Calculations on SrMo₆Se₈ [R3̄] with r2SCAN yield a volume of 21.8 Å³/atom.

Calculations on Ag₃PSe₄ [Pmn2₁] with r2SCAN yield a volume of 24.4 Å³/atom.

Calculations on YHf₂N [Cmmm] with r2SCAN yield a volume of 19.3 Å³/atom.

With r2SCAN, we obtain for CdAsP [I2₁2₁2₁] a volume of 23.8 Å³/atom.

With r2SCAN, we obtain for Dy₄MgCo [F4̄3m] a volume of 25.5 Å³/atom.

With r2SCAN0, we obtain for BaHf(PO4)2 [C2/m] a volume of 14.8 Å³/atom.

With PBEsol, we obtain for ZrNb₂C₂ [C2/c] a volume of 13.6 Å³/atom.

With r2SCAN+rVV10, we obtain for SrLaPd [Pnma] a volume of 30.5 Å³/atom.

Calculations on Ba₃CaO₄ [Amm2] with r2SCAN yield a volume of 20.1 Å³/atom.

Calculations on MnPO₄·H₂O [C2/c] with r2SCAN+U yield a volume of 9.9 Å³/atom. Experiment gives it a volume of 9.76 Å³/atom (diffraction).

Calculations on SrN2 [I4/mmm] with r2SCAN yield a volume of 15.4 Å³/atom.

Calculations on Nb₃Ga₂ [P4/mbm] with r2SCAN yield a volume of 16.7 Å³/atom. Experiment gives Nb3Ga2 (P4/mbm) a volume of 16.77 Å³/atom (diffraction).